Calculated properties

With SCAN, we obtain for Pb2TiSnO6 in P4/mmm an atomic volume of 12.8 A^3/atom.
Calculations on BAlN2 in P-4m2 (-1% (001) biaxial strain) with PBE+D3(BJ) yield an atomic volume of 7.9 A^3/atom.
With PET-MAD-S 1.6 (machine-learned potential), we obtain for W2TiGeSi5 in I4mm an atomic volume of 13.8 A^3/atom.
Experimentally, unstrained MgLaTl (P-62m) has a volume of 28.07 Å³/atom (diffraction). Calculations on MgLaTl in P-62m (+1.6% uniaxial strain along [11-20]) with PET-OMAD-S (machine-learned potential) yield an atomic volume of 27.5 A^3/atom.
Calculations on TaZn3 in Pm-3m with PET-OMAD-S (machine-learned potential) yield an atomic volume of 14.5 A^3/atom.
Calculations on ordered Pd2Ge0.5Si0.5 in P-6m2 with PET-OMat-S (machine-learned potential) yield an atomic volume of 14.9 A^3/atom.
Calculations on ordered Sn0.5Ge0.5 in C2/m (+3% (010) biaxial strain) with PET-OMat-S (machine-learned potential) yield an atomic volume of 24.4 A^3/atom.
With rVV10, we obtain for ordered W0.5Mo0.5O3 in P21/m (+2% (001) biaxial strain) an atomic volume of 13.0 A^3/atom.
With PBEsol+D3, we obtain for Ga2NP in P-4m2 an atomic volume of 15.6 A^3/atom.
With MACE-MPA-0 (machine-learned potential), we obtain for Ge2Si5 in Cm (under an applied pressure of 2 GPa) an atomic volume of 20.7 A^3/atom.
Calculations on FeMn2Pb2O8 in P21/m with PBE+U yield an atomic volume of 15.3 A^3/atom.
Calculations on TiTaGe2Si2 in F222 (+1.6% (001) biaxial strain) with DFT (LDA) yield an atomic volume of 14.9 A^3/atom.
With MACE-MPA-0 (machine-learned potential), we obtain for Ta2W3Ge2Si8 in Fmm2 (+1% (001) biaxial strain) an atomic volume of 14.3 A^3/atom.
With GFN1-xTB (tight binding), we obtain for WSSe in P-6m2 (under an applied pressure of 1 GPa) an atomic volume of 17.5 A^3/atom.
When SiO2 (P3121) is measured, the volume is 12.58 Å³/atom (diffraction). With DFT-PBEsol, we obtain for silica in I4/mmm an atomic volume of 17.7 A^3/atom.
Calculations on CoNi3Si8 in Pm-3m with DFT-PBE yield an atomic volume of 13.2 A^3/atom.
Calculations on Zr3Si3N8 in P-6 with DFT-PBE yield an atomic volume of 13.9 A^3/atom.
Calculations on TaSi in Fm-3m with optB88-vdW yield an atomic volume of 17.2 A^3/atom.
Calculations on ordered In0.5Ga0.5N in R3m with DFT (LDA) yield an atomic volume of 13.2 A^3/atom.
With PET-OMat-S (machine-learned potential), we obtain for GaAlNSb in R3m an atomic volume of 18.4 A^3/atom.
Calculations on B2NP in R-3m with BLYP yield an atomic volume of 8.2 A^3/atom.
When Ba2Fe2OS2F2 (I4/mmm) is measured, the volume is 18.03 Å³/atom (diffraction). Calculations on Ba2Fe2OS2F2 in I4/mmm with DFT-PBEsol yield an atomic volume of 17.4 A^3/atom.
With PET-OMAD-S (machine-learned potential), we obtain for Ga2AlPAs2 in I-4m2 an atomic volume of 21.9 A^3/atom.
Calculations on LaMn4Al8 in I4/mmm with PET-OMat-S (machine-learned potential) yield an atomic volume of 15.4 A^3/atom.
With DFT-PBE, we obtain for CuCo2AuSn2 in P-3m1 an atomic volume of 15.5 A^3/atom.
Calculations on YLuAl6O12 in P1 with DFT-r2SCAN yield an atomic volume of 10.9 A^3/atom.
Calculations on GeSb2Se2Te2 in I-4m2 with PET-OMAD-S (machine-learned potential) yield an atomic volume of 27.3 A^3/atom.
Calculations on ordered Sn0.5Ge0.5Se in R-3m (+0.5% (0001) biaxial strain) with PBEsol+SOC yield an atomic volume of 23.9 A^3/atom.
Calculations on HfTiSi2 in P21/m with DFT-PBE yield an atomic volume of 16.1 A^3/atom.
Experiment gives unstrained K2MnS2 (Ibam) a volume of 27.06 Å³/atom (diffraction). Calculations on K2MnS2 in Ibam (+0.8% axial strain in the [100] direction) with DFT-PBEsol yield an atomic volume of 26.3 A^3/atom.
Calculations on CoNi2Si6 in Immm (+3% (001) biaxial strain) with DFT-PBEsol yield an atomic volume of 13.2 A^3/atom.
With PBE+D4, we obtain for Zn3S2Se in C222 an atomic volume of 18.5 A^3/atom.